Simulation summary

formula & space group & system & experiment & functional & remark & result \\
\hline
RuRh & - & film, in (10-11) orientation,, ~9 Å thick ({20-21} of the parent hexagonal lattice), outermost Rh replaced by Pt & - & PBEsol & - & density of states within about 0.2 eV of the Fermi level 1.237 states/eV per atom \\
Sn3Si5 & P3m1 & Al(Si) defect (site 4 of 5), x_Al = 20% & - & LDA & - & density of states within about 0.4 eV of the Fermi level 0.231 states/eV per atom \\
AgInTiS3 (010) & Cmcm & 15.1 Å thick layer & - & HSE06 & doubtful: it includes the strain energy of another functional's geometry & surface energy 0.3 J/m² \\
La5As3PSb & Cm & - & - & MACE-MPA-0 (machine-learned potential) & - & formation energy -1.5 eV per atom \\
Sr2CuOsO6 & I4/m & - & - & LDA & - & density of states within about 0.2 eV of the Fermi level 0.759 states/eV per atom; largest spin moment on one atom 0.001 μB \\
ferroelectric LiTaO3 & - & - & band gap = 4.7 eV & HSE06 & - & calculated widest gap near the Fermi level 5.415 eV; calculated gap between filled and empty levels 5.415 eV \\
CaNiSi2 (11-20) & P63/mmc & 3.8 Å thick layer & - & rMS-RPBEl & - & density of states within about 0.2 eV of the Fermi level 0.703 states/eV per atom \\
CdHg4SeTe4 & P1 & - & - & SCAN & doubtful: it includes the strain energy of another functional's geometry & formation energy -0.2 eV per atom \\
Nb2MoCo & Fm-3m & - & - & r2SCAN & - & elastic constant C12 140.2 GPa; elastic constant C44 82.00 GPa; largest spin moment on one atom 1.485 μB; Poisson's ratio (Hill average) 0.314; longitudinal speed of sound in a polycrystal 5.896 km/s; transverse speed of sound in a polycrystal 3.070 km/s \\
Bi3Se3O & P63/m & neutral Bi(Se) defect, supercell of 28 atoms & - & LDA & doubtful & density of states within about 0.4 eV of the Fermi level 0.280 states/eV per atom \\
V2AlC & R3m & - & V2AlC (P63/mmc): formation enthalpy = -188 kJ/mol (give or take 0.037, at 298 K, from a reaction's equilibrium temperature) & PET-MAD-S 1.6 (machine-learned potential) & - & formation energy -0.6 eV per atom \\
α-Zn3P2 & - & Bi(Zn) defect (site 3 of 3), 1 out of 24 & - & LDA & doubtful: it includes the strain energy of another functional's geometry & substitution energy 2.0 eV \\
La2Ag2O5 & C2/m & (100) surface, 18.4 Å film & - & r2SCAN-L & - & density of states within about 0.2 eV of the Fermi level 0.285 states/eV per atom \\
Ba2SrMnS4O2 & I4/mmm & - & - & vdW-DF & - & density of states within about 0.4 eV of the Fermi level 0.546 states/eV per atom; spin polarisation near the Fermi level 31.05 %; largest spin moment on one atom 1.350 μB \\
Mg3Y2Au4 (0001) & P-3m1 & 9.5 Å thick layer & - & r2SCAN+SOC & - & density of states within about 0.2 eV of the Fermi level 0.479 states/eV per atom \\
PtNi4CuAl4 & Amm2 & - & - & BEEF-vdW & - & density of states within about 0.2 eV of the Fermi level 0.513 states/eV per atom \\
Fe7Co2 (0001) & P-3m1 & 14.6 Å thick layer & - & r2SCAN & - & work function 3.7 eV \\
HfTiV2Se8 & - & sheet & - & BEEF-vdW & - & density of states within about 0.4 eV of the Fermi level 0.483 states/eV per atom; spin polarisation near the Fermi level 52.00 %; largest spin moment on one atom 1.135 μB \\
In3NP2 (010) & Imm2 & 11.9 Å thick layer & - & PBEsol & - & surface energy 0.7 J/m² \\
Cu5Si2S7 & P1 & Cd substituting for Cu (site 3 of 3), 1 in 10 & - & HSE06 & - & density of states within about 0.4 eV of the Fermi level 0.283 states/eV per atom \\
PdAu3In3Sn3 & P3m1 & - & - & PET-OMat-S (machine-learned potential) & - & lowest optical phonon at the zone centre (negative if imaginary) 29.31 cm⁻¹ \\
CsVI3 (10-10) & P63/mmc & 20.7 Å thick layer & - & mBEEF & not the ground state & ionization potential 4.2 eV \\
Mg2CuGaSe4 & I-42m & Cl substituting for Se, 1 in 20 & - & vdW-DF-cx & doubtful: it includes the strain energy of another functional's geometry & substitution energy 0.3 eV \\
Rb2CuCl2Br2 & Cmce & - & - & LDA+U & - & net magnetic moment 0.1 μB per atom \\